Calculated properties

When alamosite (PbSiO₃) is calculated with LAK, the E_form is -2.42 eV per atom. Experiment gives PbSiO3 (P2/c) a formation enthalpy of -1144.9 kJ/mol, or -2.3732 eV/atom (alamosite, 298.15 K).
We ran RPBE on K2Ca(CO3)2 [R-3m] and found that its cell volume per atom is 15.6 Å^3/atom. When it is measured, the volume is 13.83 Å³/atom (diffraction).
We ran rev-vdW-DF2 on CuCrO2 [R-3m] and found that its cell volume per atom is 10.8 Å^3/atom. Measurements on it find a volume of 10.91 Å³/atom (diffraction).
We ran optB88-vdW on Fe₂B₂O₅ [P1̄] (remark: in its own antiferromagnetic order) and found that its net spin moment is 0.00 μB per atom.
We ran B3LYP on eskolaite (Cr₂O₃) (DFT+U geometry obtained with the r2SCAN functional) and found that its theoretical E_g is 4.62 eV. Experiment gives it a band gap of 3.4 eV.
When Au₂HfAl [Fm3̄m] is calculated with r2SCAN0, the unit cell dimension a is 6.554 Å. In experiments on Au2HfAl (Fm-3m), a = 6.55 Å (Cu2AlMn type, from two-phase alloy of this nominal composition, X-ray powder diffraction).
When Magnéli phase V₄O₇ is calculated with r²SCAN, the cohesive energy per atom is 6.18 eV per atom. Experiment gives V4O7 (P-1) a cohesive energy of 6.0567 eV per atom (triclinic, 0 K).
We ran LDA on hexagonal InGaO3 [P63/mmc] and found that its unit cell dimension a is 3.292 Å and its unit cell dimension c is 11.932 Å. In the lab, it shows a = 3.31, c = 12.039 Å (database record of J. Inorg. Nucl. Chem. 30).
We ran r²SCAN on YCu [Pm-3m] and found that its E_form is -0.22 eV per atom. Experimentally, YCu (Pm-3m) has a formation enthalpy of -39 kJ/mol.
We ran r2SCAN0 on chalcopyrite CdSnP2 [I-42d] (remark: of the electrons alone, at long wavelengths) and found that its index of refraction (n) is 2.99 and its optical anisotropy Δn is 0.0307. As measured, it has a refractive index of 3.1 (chalcopyrite, at 1600 nm).
When C14 TiCr2 [P63/mmc] is calculated with PBEsol, Reuss's bound at 300 K, on the crystal relaxed again in that, the K_0 is 208 GPa. Experiment gives it a bulk modulus of 159 GPa (C14).
When NaTl-type LiIn is calculated with LDA, the C33 is 50.4 GPa, the C44 is 36.6 GPa and the C66 is 36.6 GPa. As measured, it has a C44 of 26.36 GPa (single crystal, 293 K, ultrasonic).